Calculated properties

Within HSE06 hybrid DFT, beta-quartz silicon dioxide is found to have a theoretical minimum direct energy gap of 7.707 eV. In experiments on SiO2 (P42/mnm), the optical gap is 8.75 eV (single crystal, 290 K, optical absorption threshold).
Within RPBE, monoclinic Ga3InO6 [Cm, #8] is found to have a theoretical minimum direct energy gap of 2.017 eV. Measurements on In0.5Ga1.5O3 (alloy, monoclinic beta-Ga2O3 type (dominant), C2/m) find a band gap of 4.55 eV (film).
trigonal GeSi3 [P3m1, #156] was studied in DFT (PBEsol), where its theoretical minimum direct energy gap equals 0.629 eV.
Mg2TiGeO6 [R3] (-1% biaxial strain in the (0001) plane) was studied in HSE06 hybrid DFT, where its theoretical minimum direct energy gap equals 5.208 eV.
Within HSE06@PBE, wurtzite beryllium selenide [P63mc, #186] is found to have a theoretical minimum direct energy gap of 4.946 eV. In the lab, BeSe (zincblende, F-43m) shows a smallest direct gap of 5.5 eV (direct gap at zone centre).
tetragonal TaScYKO6 [P4mm, #99] was studied in DFT-LDA, where its theoretical minimum direct energy gap equals 2.383 eV.
Within HSE06@PBE, β-NaFeO2-type magnesium silicon nitride (ε_biax = +1% in the (010) plane) is found to have a theoretical minimum direct energy gap of 5.634 eV. In the lab, MgSiN2 (Pna21) shows a smallest direct gap of 6.35 eV (film, optical transmittance).
wurtzite magnesium selenide [P63mc, #186] was studied in HSE06@PBE, where its theoretical minimum direct energy gap equals 3.571 eV. As measured, MgSe (zinc blende, F-43m) has a band gap of 4.05 eV (300 K).